## NiCu2ZnSb2 in Pmm2
r2SCAN meta-GGA results
volume per atom: 16.4 Å^3/atom

## KClO4 in I41/a
r2SCAN meta-GGA results
volume per atom: 14.9 Å^3/atom
experiment: KClO4 (Pnma): volume = 14.80 Å³/atom (120 K, diffraction)

## La3SiCl3 in Pm-3m, spin-unpolarized
r2SCAN meta-GGA results
volume per atom: 30.2 Å^3/atom

## Zn(OH)2·3H2O in Cc
r2SCAN+rVV10 results
volume per atom: 7.2 Å^3/atom

## OsSeI in P21/c
optB86b-vdW results
volume per atom: 22.7 Å^3/atom

## YAsSe in Pnma
GGA-PBE results
volume per atom: 22.6 Å^3/atom

## SrTi2N2Br4 in P21/m
r2SCAN+rVV10 results
volume per atom: 23.7 Å^3/atom

## Sr5PtPb2 in Fmmm
r2SCAN meta-GGA results
volume per atom: 36.0 Å^3/atom

## Zr2Te3I in Pm
rev-vdW-DF2 results
volume per atom: 30.5 Å^3/atom

## pyrochlore Lu2Hf2O7
r2SCAN meta-GGA results
volume per atom: 12.7 Å^3/atom

## Lu3Pt5Sn2 in P63/mmc
r2SCAN meta-GGA results
volume per atom: 19.5 Å^3/atom

## Nd2CrO4 in I4/mmm
r2SCAN meta-GGA results
volume per atom: 13.9 Å^3/atom

## orthorhombic LiFeO2 in Pmmn
r2SCAN meta-GGA results
volume per atom: 8.9 Å^3/atom

## CaSO4 in I41/a
HSE06 hybrid DFT results
volume per atom: 11.5 Å^3/atom
experiment: CaSO4 (Cmcm): volume = 12.73 Å³/atom (diffraction)

## ZnRhF6 in R-3
r2SCAN meta-GGA results
volume per atom: 12.2 Å^3/atom

## C16 Zr2Ni
r2SCAN meta-GGA results
volume per atom: 18.3 Å^3/atom
experiment: volume = 18.32 Å³/atom (diffraction)